compound; space group; case; theory; remark; result; experimental value
anatase HfO2; I41/amd; -2% biaxial strain in the (001) plane; PBE0@PBE; -; calculated band gap 7.2 eV; unstrained HfO2 (monoclinic, P21/c): band gap = 5.7 eV
CrNbC; P3m1, No. 156; -; SevenNet-l3i5 (machine-learned potential); -; "elastic constant C44 40.10 GPa; Poisson's ratio (Hill average) 0.388; longitudinal speed of sound in a polycrystal 6.284 km/s; transverse speed of sound in a polycrystal 2.685 km/s; elastic Debye temperature 391.5 K"; -
Fe4Ti2GeC; R-3m, No. 166; -; PET-OMat-S (machine-learned potential); -; "shear modulus (Hill average) 65.65 GPa; Young's modulus (Hill average) 178.8 GPa; elastic constant C11 287.4 GPa; elastic constant C12 153.3 GPa; elastic constant C13 179.6 GPa; elastic constant C33 360.2 GPa"; -
Ni8CoFe2Mn; C2/m, No. 12; [100] axis strained uniaxially by +2%; MEAM (force field); -; "energy relative to the unstrained cell 3.046 meV/atom; uniaxial stress, positive in tension 4.297 GPa"; -
InAlGaB5N8; Pm, No. 6; -; PBEsol; -; volume 8 Å³ per atom; -
Al4AsSb3; Amm2; -; PET-OMAD-S (machine-learned potential); without LO-TO splitting; highest zone-center phonon frequency 349 cm⁻¹; -
AlGaAsSb; P3m1, No. 156; -; PBE; -; bulk modulus 54 GPa; -
2H-gold; -; -1.6% biaxial strain parallel to (11-20); PBEsol+SOC; -; calculated band gap 0.0 eV; unstrained Au (phase not stated): band gap = 0 eV (a metal, no gap)
ZrHfSe2Te2; Pm, No. 6; -; r2SCAN; -; density of states within about 0.2 eV of the Fermi level 0.154 states/eV per atom; -
ThAg2N2; P-3, No. 147; P = 6 GPa; PBEsol; -; mean electron effective mass 0.59 electron masses; -
hafnium germanate (HfGeO4); C2/m, No. 12; constrained to the HfTiO4 lattice; r2SCAN; -; calculated smallest direct gap 4.305 eV; -
alpha-gallium trifluoride; -; -; PBEsol; -; "shear modulus (Hill average) 44.32 GPa; Young's modulus (Hill average) 98.66 GPa; elastic constant C11 88.03 GPa; elastic constant C12 -13.17 GPa; elastic constant C13 37.39 GPa"; -
BaFCl; P4/nmm, No. 129; -0.5% biaxial strain parallel to (100); AM05; -; mean electron effective mass 0.60 electron masses; -
Ti2SrCaO6; Pmm2, No. 25; -; optB86b-vdW; doubtful: it includes the strain energy of another functional's geometry; formation energy -3.4 eV per atom; -
Au2CsCl3; Cmcm, No. 63; -; PBEsol; -; formation energy -0.7 eV per atom; -
HoFeCrSi2; Pbcm; -; PBE; -; formation energy -0.4 eV per atom; -
AlGaN2; Cm, No. 8; -; PBE; -; calculated band gap 3.0 eV; -
Ni2PtTiSi4; Pm, No. 6; -; PBEsol; -; mean distance from the Ti site to its 16 nearest neighbours 3.016 Å; -
Nb6As5P; C2, No. 5; +3% biaxial strain parallel to (001); PBEsol; -; "energy relative to the unstrained cell 34.92 meV/atom; mean in-plane stress, positive in tension 10.66 GPa"; -
Al2In4P3Sb3; Cm, No. 8; -1.5% biaxial strain parallel to (001); PBEsol; doubtful: the gap is so narrow that the bands may be crossed or inverted; calculated smallest direct gap 0.129 eV; -
OsMn2TbB4; Cmcm, No. 63; -; PBE; -; volume 10 Å³ per atom; -
SnSiO3; P2/c; -; SevenNet-l3i5 (machine-learned potential); -; elastic Debye temperature 420.3 K; -
lanthanum tantalate (LaTaO4); P-4m2, No. 115; -; SevenNet-l3i5 (machine-learned potential); -; volume 13 Å³ per atom; LaTaO4 (Cmc21): volume = 13.70 Å³/atom (diffraction)
Ni3LaSr2O7; Pmm2, No. 25; -; r2SCAN; -; largest spin moment on one atom 1.460 μB; -